Simulation summary

orthorhombic Cr2Mn intermetallic (space group Cmcm); r2SCAN; density of states within about 0.2 eV of the Fermi energy 1.080 states/eV per atom
KNbF6 (space group Fm-3m); HSE06; mass per unit volume 2.151 g/cc; mean NN distance 1.993 Å; unit-cell parameter a 9.124 Å; average nearest-neighbor distance at the 6-coordinate K site 2.665 Å
LaRu2GeP (space group I4mm); r2SCAN; density of states within about 0.2 eV of the Fermi energy 0.422 states/eV per atom; directionally averaged bare plasma frequency 3.940 eV; intraband plasma frequency ωp (E ∥ ab) 3.162 eV; bare c-axis plasma frequency ωp,c 5.155 eV; directionally averaged resistivity–mean free path product 16.59 10⁻¹⁶ Ω m²; basal-plane resistivity scaling figure of merit (ρ0λ) 23.45 10⁻¹⁶ Ω m²
Cu3Ga (space group Fm-3m); LDA; ΔHf -0.10 eV/atom
hexagonal AgCuAl2O4 (silver copper aluminum oxide) (space group P-6m2), under biaxial strain of -3.6% in the (0001) plane, other dimensions fixed; PBEsol; E_strain 36.87 meV atom⁻¹; average in-plane stress (tensile positive) -16.64 GPa
ZnHfBi (space group P4/nmm); PET-OMAD-S (machine-learned potential); mean atomic volume 21.8 Å³ per atom
orthorhombic tridymite (SiO2) (space group C2221), -0.5% (001) biaxial strain; HSE06; unit-cell parameter a 5.005 Å; cell parameter along the b axis 8.813 Å; unit cell dimension c 8.344 Å; mass per unit volume 2.169 g/cc; mean NN distance 1.606 Å; shortest O–neighbor distance in the first coordination shell 1.602 Å; vs measured: SiO2 (C2221): a = 5.034, b = 8.755, c = 8.212 Å (diffraction, on the paper's own axes); unstrained SiO2 (α-tridymite, C2221): density 2.26 g/cm³ (natural mineral)
BeO (space group I4/m); r2SCAN+D3(BJ); mean atomic volume 7.9 Å³ per atom; vs measured: BeO (P63mc): volume 6.90 Å³/atom (diffraction)
cubic Hf3Ga intermetallic (space group Pm-3n); r2SCAN; ΔHf -0.21 eV/atom
rhombohedral KAlS2 (potassium aluminum sulfide) (space group R-3m); PET-OMAD-S (machine-learned potential); bulk elastic modulus 55 GPa
cubic YZr3N4 (yttrium zirconium nitride) (space group Pm-3m); N12-SX; calculated band-gap energy 0.00 eV
tetragonal La2PSe (space group P4/mmm); PBEsol; directionally averaged resistivity–mean free path product 19.68 10⁻¹⁶ Ω m²; basal-plane resistivity scaling figure of merit (ρ0λ) 19.73 10⁻¹⁶ Ω m²; c-axis resistivity scaling figure of merit (ρ0λ) 19.60 10⁻¹⁶ Ω m²; Hill-averaged Poisson ratio 0.267; polycrystalline longitudinal sound velocity 4.813 km/s; polycrystalline transverse sound velocity 2.714 km/s
monoclinic Cu2InAlO4 (copper indium aluminum oxide) (space group P2/m); HSE06; calculated band-gap energy 2.52 eV
WMoO6 (space group R3m), +1% uniaxial strain along [0001]; HSE06; mean atomic volume 14.0 Å³ per atom
cubic RbPN2 (space group Fd-3m); HSE06; ΔHf -0.50 eV/atom
MgCd5S4Te2 (space group Cm); WC; electron band mass 0.12 m₀
D019 Ni3In, -2.4% [1-100] uniaxial strain, lateral dimensions fixed; PBEsol (remark: without LO-TO splitting); highest Γ-point phonon frequency 283 cm-1
tetragonal CaB2C2 (space group I4/mcm); HSE06; calculated band-gap energy 1.00 eV
tetragonal Sc2ZrGaC (scandium zirconium gallium carbide) (space group P4/mmm), constrained to the Sc2TiGaC lattice; HSE06; wavenumber of the lowest-lying optical phonon at the Brillouin zone centre (negative if imaginary) 143.8 cm-1
monoclinic In3GaP3As (space group Pm), at a pressure of 2 GPa; N12-SX; calculated band-gap energy 1.60 eV
rhombohedral Ta2Co3Ni intermetallic (space group R-3m); PBEsol+SOC (remark: doubtful: it includes the strain energy of another functional's geometry); mixing enthalpy with respect to Fd-3m TaCo2 and Fd-3m TaNi2 -19.59 meV atom⁻¹
orthorhombic Mn4Zn3GaGe4 (manganese zinc gallium germanide) (space group Amm2); PET-OMat-S (machine-learned potential); mean atomic volume 15.0 Å³ per atom
cubic CaPdBi intermetallic (space group F-43m); PET-OMAD-S (machine-learned potential); polycrystalline longitudinal sound velocity 3.468 km/s; polycrystalline transverse sound velocity 1.853 km/s; Debye temperature from elastic constants 210.9 K
tetragonal NbCu2Zn3 intermetallic (space group P4/mmm); HSE12s; calculated band-gap energy 0.00 eV
hexagonal AuRh intermetallic (space group P-6m2), constrained to the IrRh lattice; HSE06; calculated band-gap energy 0.00 eV
rhombohedral SrSnO3 (strontium tin oxide) (space group R-3); r2SCAN+D3(BJ)-ATM; ω_max(Γ) of the simulation cell 622.7 cm-1
trigonal In3GaAl2N6 (indium gallium aluminum nitride) (space group P3m1), -1.2% (0001) biaxial strain; HSE06; mean atomic volume 12.8 Å³ per atom
LuSc3O6 (space group R3); r2SCAN+rVV10; mean atomic volume 12.0 Å³ per atom
HfCo4Pt (space group F-43m); r2SCAN; density of states within about 0.2 eV of the Fermi energy 1.176 states/eV per atom; spin polarization around the Fermi energy -61.68 %; maximum atom-resolved spin moment 1.853 μ_B
rhombohedral CsNdO2 (cesium neodymium oxide) (space group R-3m), at a pressure of 4 GPa; PBEsol; maximum atom-resolved spin moment 2.863 μ_B
trigonal LaSc2NSe2 (space group P-3m1); WC; density of states within about 0.2 eV of the Fermi energy 0.412 states/eV per atom
Mg3S2Se (space group Immm); r2SCAN0; calculated minimum direct band gap 4.382 eV